Simulation summary

Sn3Pd4Ca2Sb (No. 115) was studied in r²SCAN, where its absorption of a small sphere in water (400 to 700 nm) equals 34 μm²/μm³ and its absorption of a small sphere in water (700 to 1350 nm) equals 3.9 μm²/μm³.
LaRbSiS4 (No. 62) was studied in r²SCAN+rVV10, where its elastic constant (C11) equals 46.1 GPa, its elastic constant (C12) equals 11.3 GPa, its elastic constant (C13) equals 15.1 GPa, its elastic constant (C22) equals 66.8 GPa, its elastic constant (C23) equals 17.1 GPa and its elastic constant (C33) equals 43.4 GPa.
Within r²SCAN+rVV10, Zr2Te3 (R-3) is found to have an elastic constant (C15) of 5.0 GPa.
Within r²SCAN, Sn3Zr5Sb (No. 193) is found to have a reflectance (450 nm) of 45 %, a reflectance (550 nm) of 43 %, a reflectance (633 nm) of 52 % and a reflectance (650 nm) of 53 %.
GdLiS2 (No. 166) was studied in r²SCAN, where its volume equals 20.9 Å³/atom.
Within r²SCAN, LaUO2CN2 (No. 8) is found to have a volume of 16.1 Å³/atom.
CdTe (P6422) was studied in r²SCAN+rVV10, where its field gradient Vzz (Cd) equals 7.88 ×10²¹ V/m², its field gradient's asymmetry (Cd) equals 0.38, its field gradient Vzz (Te) equals -12.1 ×10²¹ V/m² and its field gradient's asymmetry (Te) equals 0.62.
Within r²SCAN, BaC6 (No. 194) is found to have a unscreened plasma energy of free electrons of 5.84 eV, a least unscreened plasma energy over polarisations of 3.17 eV, a lowest plasmon of 3.91 eV, a width of clear window above plasmon of 0.00 eV, a plasmonic quality −ε1/ε2 at 633 nm of 2.9 and a sunlight absorbed by an opaque piece of 30 %.
BiAgOTe (No. 129) was studied in r²SCAN, where its mean Bader basin volume (Ag) equals 19.4 Å³, its mean Bader basin volume (Bi) equals 20.3 Å³, its mean Bader basin volume (O) equals 13.0 Å³ and its mean Bader basin volume (Te) equals 32.3 Å³.
Y4GeAs2 (No. 122) was studied in r²SCAN, where its bulk modulus equals 76 GPa.
Within r²SCAN+rVV10, ScYI6 (No. 5) is found to have an energy above hull of 7 meV/atom, a cohesive energy of 3.68 eV/atom, a density of 4.60 g/cm³ and a formation energy with spin-orbit coupling of -1.505 eV/atom.
Within r²SCAN+rVV10, Ca3BiP (P2/m) is found to have a permittivity at 633 nm (ε1) of 14 and a permittivity at 633 nm (ε2) of 5.9.
PaBi3Na3Se8 (No. 166) was studied in r²SCAN+rVV10, where its electron density of states mass equals 0.52 m_e, its effective density of conduction states at 300 K equals 9.5e+18 per cm³, its distance to the next conduction band of its spin equals 0.14 eV, its hole mass equals 46 m_e, its hole density of states mass equals 14 m_e and its effective density of valence states at 300 K equals 1.3e+21 per cm³.
Within r²SCAN+rVV10, HgTlNaCl4 (No. 11) is found to have a formation energy of -1.26 eV/atom.
C6H6BrFeNO3S2 (No. 14) was studied in r²SCAN+rVV10, where its mean Bader charge (Br) equals -0.52 e.
W2Ag2O7 (No. 12) was studied in r²SCAN, where its formation energy equals -1.68 eV/atom.
GaGeO3 (No. 162) was studied in r²SCAN + SOC, where its valence spin splitting equals 0.00 meV, its valence spin splitting coefficient α equals 0.00 eV Å, its conduction spin splitting equals 0.00 meV and its conduction spin splitting coefficient α equals 0.00 eV Å.
GaRuNiMg (No. 47) was studied in r²SCAN, where its quadrupole coupling size (Ni) equals 5.61 MHz, its highest NQR line (Ni) equals 3.13 MHz, its field gradient Vzz (Ru) equals 2.49 ×10²¹ V/m², its field gradient's asymmetry (Ru) equals 0.41, its quadrupole coupling size (Ru) equals 27.7 MHz and its highest NQR line (Ru) equals 8.06 MHz.
Sc2AgSe (Cmcm) was studied in r²SCAN, where its field gradient Vzz (Ag) equals -11.8 ×10²¹ V/m², its field gradient's asymmetry (Ag) equals 0.15, its field gradient Vzz (Se) equals -2.56 ×10²¹ V/m² and its field gradient's asymmetry (Se) equals 0.95.
Bi4Po3S3 (No. 160) was studied in r²SCAN+rVV10, where its volume equals 31.0 Å³/atom.
Within r²SCAN+rVV10, C17H12O3S (P21) is found to have a volume of 9.8 Å³/atom.
K3ReClF6 (P4/mbm) was studied in r²SCAN, where its field gradient Vzz (Re) equals 6.19 ×10²¹ V/m², its field gradient's asymmetry (Re) equals 0.42, its quadrupole coupling size (Re) equals 290 MHz, its highest NQR line (Re) equals 84.3 MHz, its field gradient Vzz (Cl) equals 0.91 ×10²¹ V/m² and its field gradient's asymmetry (Cl) equals 0.00.
AlPt4Ca2Si3 (No. 115) was studied in r²SCAN, where its permittivity at 633 nm (ε1) equals -10 and its permittivity at 633 nm (ε2) equals 12.
Al3Y5C4 (No. 127) was studied in r²SCAN, where its unscreened plasma energy of free electrons equals 2.22 eV, its least unscreened plasma energy over polarisations equals 1.92 eV, its lowest plasmon equals 15.54 eV, its sunlight absorbed by an opaque piece equals 60 %, its daylight through a 10 nm film equals 32 % and its width of hyperbolic range equals 0.00 eV.
Within r²SCAN, beta-NiAs2 is found to have a permittivity at 633 nm (ε1) of 11 and a permittivity at 633 nm (ε2) of 30.
Within r²SCAN, AuAg6 (No. 166) is found to have a states at the Fermi level of 0.26 per eV per atom.
Within r²SCAN + SOC, phenakite-type Be2GeO4 is found to have a valence spin splitting of 0.00 meV, a valence spin splitting coefficient α of 0.00 eV Å, a conduction spin splitting of 0.00 meV and a conduction spin splitting coefficient α of 0.00 eV Å.
TiBi3Tl3Se8 (No. 166) was studied in r²SCAN+rVV10, where its electrons per atom (filled shells, Tl 6s) equals 1.9, its band centre from the valence band top (filled shells, Tl 6s) equals -4.67 eV, its electrons per atom (filled shells, Tl 6p) equals 1.0, its electrons per atom (filled shells, Bi 6s) equals 2.0, its band centre from the valence band top (filled shells, Bi 6s) equals -10.39 eV and its electrons per atom (filled shells, Bi 6p) equals 2.3.
Within r²SCAN+rVV10, Tl3RhF7 (P1) is found to have a hole mass (at 4° from the normal to the ab plane) of 2.3 m_e, a hole mass (at 13° from b) of 2.7 m_e and a hole mass (at 12° from a) of 3.7 m_e.
Au2Mg9Sr (No. 141) was studied in r²SCAN, where its volume equals 22.7 Å³/atom.
CoCsC4O4 (No. 82) was studied in r²SCAN shifted to the HSE06 gap, where its refractive index at long wavelengths equals 1.79, its electronic permittivity equals 3.21, its refractive index at 589 nm equals 1.85, its birefringence at long wavelengths equals 0.029, its birefringence at 589 nm equals 0.032 and its Abbe number equals 20.
Within r²SCAN, Mg23Nd6C (No. 225) is found to have a volume of 24.8 Å³/atom. When it is measured, the volume is 25.16 Å³/atom (298 K, diffraction).